formula & symmetry & system & experiment & theory & remark & result \\
\hline
Li₂Al₂Ta₂O₉ & P3̄c1, No. 165 & - & - & r2SCAN & - & atomic volume 10 Å3/atom \\
La₄RhTe₃ & Pm3̄m, No. 221 & - & - & r2SCAN+rVV10 & - & bulk elastic modulus 64 GPa \\
B-type Y₂O₃ & - & - & Y2O3 (Ia-3): volume 14.81 Å³/atom (diffraction) & r2SCAN0 & - & atomic volume 14 Å3/atom \\
Mo2Mn6Si2B3 & Pmmn & (001) surface & - & r2SCAN & on the Mn side of (001), with the saddle 0.46 eV below the gas & ΔE‡_diss from N₂(g) (r²SCAN) 0.00 eV \\
LiTa₃Os₄ & I4₁/amd, No. 141 & (111) facet & - & r2SCAN & - & specific surface energy 3.3 J/m^2 \\
K₃Zn₂TaTe₆ & I4/mcm, No. 140 & - & - & r2SCAN+rVV10 & - & net magnetic moment μ 0.0 μB/atom \\
NiTiF8 & Pnma & - & - & r2SCAN+rVV10 & - & crystallographic density Dx 3.76 g/cc; E_hull (compound itself excluded from the hull) 1 meV/atom; cohesive energy of the solid 4.32 eV atom⁻¹ \\
LaCu₂O₄ & C2/c, No. 15 & - & - & r2SCAN+U & - & ΔEf -1.9 eV atom⁻¹ \\
Sc4GaS5 & R-3m & - & - & r2SCAN & - & atomic volume 19 Å3/atom \\
GaAlS₃ & P3c1, No. 158 & - & - & r2SCAN+rVV10 & - & atomic volume 20 Å3/atom \\
NiHf₃S₆ & P31m, No. 157 & - & - & HSE06 with spin-orbit coupling & - & difference between the direct and fundamental band gaps (HSE06+SOC) 0.22 eV; HSE06 band gap reduction due to spin-orbit coupling 0.01 eV \\
RhTlInPb & C222₁, No. 20 & - & - & r2SCAN & - & atomic volume 24 Å3/atom \\